First-principles data

Calculations on Be2GaTi3 (space group P-3m1) with MS2 (remark: doubtful: it includes the strain energy of another functional's geometry) yield a ΔE$_f$ of -0.23 eV atom⁻¹.
In the lab, bulk PbS0.5Se0.5 (alloy, Fm-3m) shows a band gap of 0.33 eV (300 K). Calculations on a rhombohedral Pb$_2$SSe(11-20) slab (space group R-3m) (4.3 Å film) with DFT-HSE06 yield a calculated E$_g$^dir of 2.485 eV.
Calculations on the Se$_\text{I}$ defect in cubic Rb$_3$CsCl$_3$I (space group Pm-3m) (1 in 4) with HSE03 yield a calculated widest DOS gap near the Fermi level E$_F$ of 3.149 eV, a calculated energy gap between occupied and unoccupied states of 1.269 eV, a net spin magnetic moment per cell of 1 μB and a maximum spin magnetic moment on a single atom of 0.514 μB.
Calculations on the neutral V$_\text{Ta}$ defect (site 1 of 2) in trigonal TaSi$_2$C$_3$ (space group P3m1) (48-atom cell) with WC yield a DOS within ~0.4 eV of E$_F$ of 0.174 states/eV per atom.
With PBE0@PBE, we obtain for an orthorhombic CsCNS(1 0 0) slab (space group Pnma) (7.9 Å film) a calculated E$_g$^dir of 5.867 eV.
With PBE+D3(BJ), we obtain for the neutral Te$_\text{Se}$ defect (site 1 of 3) in trigonal Mo$_4$S$_3$Se$_3$Te$_2$ (space group P3m1) (36-atom cell) a mean outward NN displacement Δr around the defect of 0.064 Å and a greatest distance moved by any host atom of 0.073 Å.
With DFT-PBEsol, we obtain for tetragonal LiSrAl$_2$InP$_4$ (space group P-42m) a V/N of 23.3 Å³ per atom.
With DFT-r2SCAN, we obtain for a freestanding sheet of hexagonal titanium sulfide (TiS$_2$) (space group P6$_3$/mmc) (4 layers) an EA of 6.18 eV.
With MACE-MPA-0+D3(BJ) (machine-learned potential), we obtain for the Zr$_\text{Y}$ defect in half-Heusler YPtSb (1 in 8) a substitution energy of 0.60 eV.
Calculations on vanadium at the niobium position in hexagonal tantalum niobium phosphide (TaNb$_2$P$_3$) (space group P-6m2) (1 in 8) with DFT-PBE yield a DOS within ~0.4 eV of E$_F$ of 0.292 states/eV per atom.
Calculations on PbSnPCl (space group R3m) with DFT-PBEsol yield a DOS within ~0.4 eV of E$_F$ of 0.099 states/eV per atom.
With PBE+D3(BJ), we obtain for the (11-20) surface of InAlSbBi (space group R3m) (9.2 Å film) an EA of 3.62 eV.
Calculations on orthorhombic Pd$_2$GeSi (space group Pmc2$_1$) with DFT-PBE (remark: doubtful) yield a DOS within ~0.2 eV of E$_F$ of 0.254 states/eV per atom.
Calculations on an orthorhombic B$_3$As$_2$Sb(1 0 0) slab (space group Imm2) (3.5 Å film) with revPBE yield an EA of 4.06 eV.
With DFT-PBEsol, we obtain for the (0 1 0) surface plane of orthorhombic lead zirconium titanium oxide (Pb$_2$ZrTiO$_6$) (space group Amm2) (16.0 Å film) an E$_{surf}$ of 0.79 J m⁻².
Calculations on Si substituting for C (site 3 of 3) in NbTi3C4 (space group Pmmm) (1 in 16) with PET-MAD-S 1.6 (machine-learned potential) yield a substitution energy of 3.07 eV.
With DFT (LDA), we obtain for the (1 1 0) surface plane of cubic lithium silver germanide (LiAg$_2$Ge) (space group Fm-3m) (11.4 Å film) a DOS within ~0.2 eV of E$_F$ of 0.215 states/eV per atom.
Calculations on the neutral Li$_\text{i}$ defect in orthorhombic SiO$_2$ (space group Pna2$_1$) (24-atom cell, Si-rich) with PET-OMat-S (machine-learned potential) yield a formation energy of 0.28 eV.
Calculations on the (100) surface of In2AlAs2Sb (space group Imm2) (4.4 Å film) with RPBE yield a valence band maximum below the vacuum level of 5.03 eV.
Calculations on the (010) surface of SnSiO4 (space group Pc) (10.7 Å film) with LAK (remark: doubtful: it includes the strain energy of another functional's geometry) yield an E$_{surf}$ of 0.94 J m⁻².
Calculations on a tetragonal Hf-Ru-Ni compound Hf$_2$RuNi(1 1 0) slab (space group P4/mmm) (6.8 Å film) with DFT-PBEsol (remark: doubtful: it includes the strain energy of another functional's geometry) yield an E$_{surf}$ of 2.22 J m⁻².
Calculations on ε-TiO with DFT-PBEsol yield a DOS within ~0.4 eV of E$_F$ of 0.206 states/eV per atom.
Calculations on the N$_\text{Se}$ defect (site 1 of 3) in nevskite (BiSe) (1 in 18) with PBE+D3(BJ) yield a substitution energy of 2.37 eV.
Calculations on hexagonal MgMn$_6$AlGa$_2$As$_3$ (space group P-6m2) with DFT-PBE yield a net magnetic moment μ of 0.96 Bohr magnetons per atom.